MACE-MPA-0 (machine-learned potential) gives Cd2PI (R-3m) a cell volume per atom of 26.2 Å³/atom.
PET-OMat-S (machine-learned potential) gives Fe2Sb (P4/nmm) (remark: not the ground state) a cell volume per atom of 15.7 Å³/atom.
SevenNet-0 (machine-learned potential) gives Hg2Pb2SeTe3 (Cm) a cell volume per atom of 35.8 Å³/atom.
GGA-PBEsol predicts that In2AlSc3N6 (P31m) has a cell volume per atom of 13.8 Å³/atom.
PBE+U predicts that GdAl3C3 (P63/mmc) has a cell volume per atom of 12.9 Å³/atom.
LDA predicts that Si2CGe (P-6m2) (remark: doubtful: it relaxed to a cell whose proportions differ from the given one's by over 8%) has a cell volume per atom of 19.7 Å³/atom.
PW91 gives Al2HgCSi (P3m1) (under an applied pressure of 3 GPa) a cell volume per atom of 17.3 Å³/atom.
CHGNet 0.3.0 (machine-learned potential) gives cubic tin(IV) oxide (Pa-3) (-2% (111) biaxial strain) a cell volume per atom of 11.3 Å³/atom. Experimentally, unstrained SnO2 (P42/mnm) has a volume of 11.91 Å³/atom (diffraction).
rigid-ion Morse (force field) predicts that Ti3SrBa2O9 (Cmmm) (under an applied pressure of 4 GPa) has a cell volume per atom of 12.3 Å³/atom.
GGA-PBEsol gives GeSi7 (P-4m2) a cell volume per atom of 20.7 Å³/atom.
GGA-PBEsol gives SnZn2GeO6 (R3) (+1.6% (0001) biaxial strain) a cell volume per atom of 10.6 Å³/atom.
SevenNet-0 (machine-learned potential) predicts that orthorhombic molybdenum digermanide (+1.5% (001) biaxial strain) has a cell volume per atom of 16.4 Å³/atom. As measured, unstrained MoGe2 (Pnma) has a volume of 15.65 Å³/atom (diffraction).
r²SCAN predicts that α-caesium lead bromide (+0.8% [111] uniaxial strain) has a cell volume per atom of 42.1 Å³/atom. Experimentally, unstrained CsPbBr3 (Pm-3m) has a volume of 40.45 Å³/atom (diffraction).
PET-MAD-S 1.6 (machine-learned potential) gives Zn2CaN2 (P-3m1) a cell volume per atom of 12.3 Å³/atom.
r²SCAN+SOC gives PdPtSi (P-62m) (-1.5% (0001) biaxial strain) a cell volume per atom of 14.3 Å³/atom.
GGA-PBEsol gives Nb2Hf3N5 (R-3m) (under an applied pressure of 3 GPa) a cell volume per atom of 10.9 Å³/atom.
GGA-PBE gives cubic perovskite strontium cobaltate (ferromagnetic (111) planes stacked antiferromagnetically) a cell volume per atom of 11.4 Å³/atom. In experiments on SrCoO3 (Pm-3m), the volume is 11.23 Å³/atom (diffraction).
LDA gives Ga3InSe3S (P3m1) (under an applied pressure of 6 GPa) a cell volume per atom of 21.2 Å³/atom.
GGA-PBE predicts that cubic perovskite CaSnO3 (Pm-3m) has a cell volume per atom of 13.4 Å³/atom. As measured, CaSnO3 (Pm-3m) has a volume of 12.28 Å³/atom (diffraction).
r²SCAN+SOC gives Ru2YP2 (I4/mmm) a cell volume per atom of 15.6 Å³/atom.
MS2 predicts that AlSc3InN5 (Cm) has a cell volume per atom of 11.1 Å³/atom.
GGA-PBE predicts that YPb3 (Pm-3m) has a cell volume per atom of 29.3 Å³/atom. Experimentally, it has a volume of 28.05 Å³/atom (diffraction).
PET-OMAD-S (machine-learned potential) gives MoNbS3 (P2_1/m) a cell volume per atom of 16.6 Å³/atom.
LDA predicts that YLaN2 (P4/mmm) has a cell volume per atom of 16.0 Å³/atom.
CHGNet 0.3.0 (machine-learned potential) gives manganese silicon nitride (MnSiN2) (Pna2_1) a cell volume per atom of 11.1 Å³/atom. Experimentally, it has a volume of 10.83 Å³/atom (diffraction).
GGA-PBEsol predicts that cubic antiperovskite Ca3SiO has a cell volume per atom of 20.2 Å³/atom. In the lab, Ca3SiO (Pnma) shows a volume of 20.98 Å³/atom (diffraction).
GGA-PBE predicts that Sn2GePb (Pm) has a cell volume per atom of 34.7 Å³/atom.
MACE-MPA-0 (machine-learned potential) gives cubic ZrO2 (Fm-3m) a cell volume per atom of 11.4 Å³/atom. As measured, ZrO2 (Fm-3m) has a volume of 11.34 Å³/atom (diffraction).
PET-OMat-S (machine-learned potential) gives TiTa2IrCo8 (Cm) a cell volume per atom of 12.2 Å³/atom.
r²SCAN gives ordered Ge0.375Si0.625 (Cm) (under an applied pressure of 8 GPa) a cell volume per atom of 19.5 Å³/atom.
optB88-vdW gives niobium monophosphide (NbP) (I4_1md) (-1.5% [001] uniaxial strain) a cell volume per atom of 16.2 Å³/atom.
SevenNet-l3i5 (machine-learned potential) predicts that SnGaMo3Zr3 (R3) (under an applied pressure of 9 GPa) has a cell volume per atom of 17.5 Å³/atom.